rev-vdW-DF2 gives rhombohedral ordered PbSe0.25Te0.75 (R-3m, No. 166) (uniaxially strained by +1.5% along [11-20]) a cell volume per atom of 34.5 Å³/atom.

DFT (PBEsol) predicts that tetragonal cadmium magnesium zinc telluride Cd4Mg3ZnTe8 (I-4m2, No. 119) (pressurized to 0.5 GPa) has an electron effective mass m* of 0.10 m_e.

PET-OMAD-S (machine-learned potential) predicts that tetragonal Al3As2Sb (I-4m2, No. 119) (biaxial ε∥ = +1%, (001) plane) has a cell volume per atom of 25.1 Å³/atom.

DFT (PBE) gives tetragonal potassium aluminum niobium oxide KAlNb2O6 (P4/mmm, No. 123) a mass density of 4.437 g/cc, a mean nearest-neighbour distance of 2.177 Å, a cell length a of 4.020 Å, a lattice parameter c of 8.056 Å and a mean distance d_avg of the 12 nearest atoms from the Al site of 2.837 Å.

DFT-LDA predicts that a nanosheet of zirconium nitride bromide (ZrNBr) (biaxial strain ε∥ = -2%) has a hole effective mass (harmonic mean over directions) of 1.558 m_e, a strain energy Es of 12.03 meV per atom and a mean in-plane stress (σxx + σyy)/2 (negative in compression) of -5.432 N/m.

r2SCAN meta-GGA gives GeSc2Se2Te2 (I-4m2) a cell volume per atom of 26.6 Å³/atom.

DFT-LDA gives cubic zinc germanide Zn2Ge (Fd-3m, No. 227) a DOS near EF (about ±0.2 eV) of 0.349 states/eV per atom.

MACE-MPA-0 (machine-learned potential) predicts that monoclinic yttrium indium aluminum nitride YInAlN3 (C2/m, No. 12) has a formation energy from the elements of -0.74 eV/atom.

PET-OMat-S+D3(BJ) (machine-learned potential) predicts that PbZnNCl (P3m1) (remark: without LO-TO splitting) has a highest phonon wavenumber at q = 0 (without LO–TO splitting) of 701 cm⁻¹.

HSE06 hybrid DFT gives a nanosheet of zirconium disulphide (ZrS2) (uniaxial strain εxx = -0.75%, x ∥ shortest lattice vector) a computed band gap of 1.76 eV.

DFT (PBE) gives hcp Mg (P63/mmc) (at 3 GPa) a mean Fermi speed of 10.11 10⁵ m/s.

DFT (PBEsol) gives K2As2SnS6 (P-3) a formation energy from the elements of -0.63 eV/atom.

DFT (PBEsol) predicts that alpha-caesium tin iodide (Pm-3m, No. 221) (uniaxially strained by +0.8% along [001]) has a cell volume per atom of 47.0 Å³/atom. In experiments on unstrained CsSnI3 (Pnma), the volume is 43.59 Å³/atom (300 K, diffraction).

optB88-vdW predicts that rhombohedral Sc-Fe-Al compound Sc2FeAl3 (R-3m, No. 166) (remark: doubtful: it includes the strain energy of another functional's geometry) has a formation energy from the elements of -0.48 eV/atom.

HSE06 hybrid DFT predicts that a sheet of InB2N3 (+3% uniaxial strain in its plane, at right angles to a shortest lattice vector, other dimensions held) has a computed band gap of 4.27 eV.

rSCAN predicts that hexagonal Nb-W-Co compound NbWCo6 (P-6m2, No. 187) (remark: doubtful: it includes the strain energy of another functional's geometry) has a formation energy from the elements of 0.03 eV/atom.